Computed values

With r2SCAN, we obtain for Ba8ScHf3Ta4O24 (P3m1) (remark: the magnetic order is undecided) a magnetic moment of 0.03 Bohr magnetons per atom.
With r²SCAN+rVV10, we obtain for CaMg2AlN3 (P63mc) a calculated energy gap of 2.18 eV. Experimentally, CaMg2AlN3 (hexagonal layered, split Al site, P63/mmc) has a band gap of 3.54 eV (powder, 300 K, diffuse reflection spectroscopy).
Calculations on a (011)-oriented monazite-type LaAsO4 surface (P21/c, no. 14) with r2SCAN yield a depth of the conduction band minimum below the vacuum level in semilocal DFT of 2.43 eV and an ionization potential (semilocal DFT) of 7.63 eV.
With r2SCAN, we obtain for OsIr2 (Cmcm, no. 63) a bulk modulus K of 396 GPa.
With r2SCAN, we obtain for Cs2CaGeCl6 (Fm-3m, no. 225) a G of 16 GPa and an elastic modulus (E) of 40 GPa.
With vdW-DF-cx, with faces that a learned potential relaxed and DFT didn't, we obtain for GeSb4Se7 (C2/m) an energy of formation of a 5 nm nanocrystal based on surface slabs optimised with an ML potential instead of DFT of -0.156 eV atom⁻¹.
Calculations on a (0001)-oriented Al3SbTe3 surface (P-3m1, no. 164) with r²SCAN+rVV10 yield a VBM depth below vacuum of 5.53 eV.
With the study of a defect (r²SCAN, against HSE06's band edges), we obtain for a vanadium-for-actinium substitution in ordered AcGa0.5Al0.5O3 (Fm-3m, no. 225) an E_form (mid-gap Fermi level, growth conditions favoring the defect) of 3.14 eV.